DFT results

## ordered Ga0.5Al0.5N (No. 31)
MACE-MPA-0+D3(BJ) (machine-learned potential) results
E_form: -1.09 eV per atom

## Ge3Si3N8 (P-6), -0.5% uniaxial strain along [0001]
DFT-PBEsol results
static εr: 9.2

## h-scandium nitride (No. 194)
DFT-PBEsol results
mean atomic volume: 13.1 Å^3/atom
experiment: ScN (Fm-3m): volume 11.39 Å³/atom (diffraction)

## ordered CdSe0.5Te0.5 (No. 156)
PET-OMAD-S (machine-learned potential) results
mean atomic volume: 31.1 Å^3/atom

## BaPbAl4Te8 (P422)
HSE06@PBE results
calculated Eg^dir: 2.312 eV

## delafossite AgAlO2 (R-3m), -2.4% uniaxial strain along [0001]
PET-OMat-S (machine-learned potential) results
mean atomic volume: 11.2 Å^3/atom
experiment: unstrained AgAlO2 (P63/mmc): volume 11.09 Å³/atom (diffraction)

## cubic perovskite strontium titanate
DFT (LDA) results
remark: doubtful
static εr: 617.3
experiment: static permittivity 300 (perovskite, 298 K)

## AuAlSSe (R3m)
PET-OMat-S (machine-learned potential) results
E_form: -0.35 eV per atom

## Al2PN (No. 115)
DFT-PBE results
mean atomic volume: 15.1 Å^3/atom

## LiZnB2 (P-6m2), at 2 GPa
DFT-PBE results
ΔV/V: -1.974 %

## Ga5AlAs6 (No. 8), +1.5% equibiaxial strain in (001), other strain components zero
DFT-PBE results
average nearest-neighbor distance: 2.507 Å
distance from aluminum to the closest atom in its first coordination shell: 2.495 Å
largest Al–ligand distance in the first coordination shell: 2.513 Å

## V2W3 (No. 12), ε = +3.6% along [001], all other strain components zero
DFT-PBE results
calculated band gap: 0.00 eV